First-principles data

Q: What does DFT-HSE06 give for Sr5SSe4 (I4/mmm) (at 4 GPa)?
A: The theoretical lowest direct bandgap is 3.000 eV.

Task: estimate the DFT-r2SCAN result for KSr2O6I (R-3) (+1.5% biaxial strain in the (11-20) plane) (remark: doubtful: the cells may differ in a second way, such as a distortion that only some of them made, so their differences needn't come from the stated change).
Answer: theoretical lowest direct bandgap 3.833 eV

Q: What does DFT-HSE06 give for AcZn2VN4 (I-42m, #121) (+2% uniaxial strain along [001], other dimensions held)?
A: The theoretical lowest direct bandgap is 2.763 eV.

Task: estimate the GW (G0W0@r2SCAN) result for Ga2AlBAs4 (P-42m, #111).
Answer: theoretical lowest direct bandgap 1.664 eV

Q: What does DD-RSH-CAM give for InAl5Sb6 (C222, #21)?
A: The theoretical lowest direct bandgap is 1.670 eV.

Task: estimate the DFT-HSE06 result for CsBaCl3 (P4/mbm, #127).
Answer: theoretical lowest direct bandgap 6.318 eV

Q: What does r2SCAN+rVV10 give for Cu2CdTiS2Te2 (Fmm2, #42) (at 2 GPa)?
A: The theoretical lowest direct bandgap is 0.563 eV.

Q: What does evGW0@r2SCAN give for zinc-blende aluminum nitride (+1% biaxial strain in the (001) plane)?
A: The theoretical lowest direct bandgap is 6.278 eV.
In the lab, AlN (F-43m) shows a smallest direct gap of 5.93 eV (film, spectroscopic ellipsometry).

Task: estimate the HISS+SOC result for CaLaAgTe3 (P21/m, #11).
Answer: theoretical lowest direct bandgap 1.532 eV

Q: What does DFT-r2SCAN give for HfZrSe3Te (P3m1, #156) (+2% biaxial strain in the (0001) plane, other dimensions held) (remark: doubtful: the gap is so narrow that the bands may be crossed or inverted)?
A: The theoretical lowest direct bandgap is 0.482 eV.

Q: What does DFT-HSE06 give for FrKBr2 (R-3m, #166) (on the lattice of FrKCl2)?
A: The theoretical lowest direct bandgap is 5.372 eV.

Q: What does HSE06+D3(BJ) give for InS (R3m)?
A: The theoretical lowest direct bandgap is 1.699 eV.
Experimentally, InS (β, orthorhombic) has a smallest direct gap of 2.58 eV.

Task: estimate the MVS result for Zn4InGaO7 (P63/mmc).
Answer: theoretical lowest direct bandgap 1.848 eV

Task: estimate the DFT-HSE06 result for GaAlPAs (R3m, #160) (-3% uniaxial strain along [0001]).
Answer: theoretical lowest direct bandgap 1.815 eV, elastic strain energy 9.625 meV/atom and stress along the uniaxial loading direction (positive for tension) -4.539 GPa

Task: estimate the GLLB-SC result for WZ indium(III) phosphide (+1.5% uniaxial strain along [1-100]).
Answer: theoretical lowest direct bandgap 1.345 eV
Experimentally, InP (P63mc) has a band gap of 1.42 eV (nanostructure, 300 K, photoluminescence).

Task: estimate the DFT-HSE06 result for Cd4SSe3 (R3m, #160).
Answer: theoretical lowest direct bandgap 1.526 eV

Q: What does DFT-HSE06 give for Cu2SnS3 (dicopper tin trisulfide) (Imm2, #44) (+2% biaxial strain in the (001) plane, other dimensions held) (remark: doubtful)?
A: The theoretical lowest direct bandgap is 0.522 eV.

Task: estimate the HSEsol result for Cd2ZnSe2Te (I-4m2, #119).
Answer: theoretical lowest direct bandgap 1.294 eV

Q: What does r2SCAN+D3(BJ) give for Cs2SnCl4Br2 (C2/m, #12)?
A: The theoretical lowest direct bandgap is 2.592 eV.

Task: estimate the DFT (LDA) result for AgCuAl2Se4 (I-42m, #121).
Answer: theoretical lowest direct bandgap 0.434 eV

Q: What does DFT-r2SCAN give for MgB2C2 (Pnnm) (at 15 GPa)?
A: The theoretical lowest direct bandgap is 2.122 eV.

Q: What does DFT-HSE06 give for Ag3NbO4 (Imm2, #44)?
A: The theoretical lowest direct bandgap is 1.869 eV.

Task: estimate the DFT-HSE06 result for SrCu2Se2 (P-3m1).
Answer: theoretical lowest direct bandgap 1.659 eV and harmonic mean of the directional hole effective masses 0.318 mₑ

Task: estimate the TASK result for Cs3SbS3 (R3m, #160).
Answer: theoretical lowest direct bandgap 3.792 eV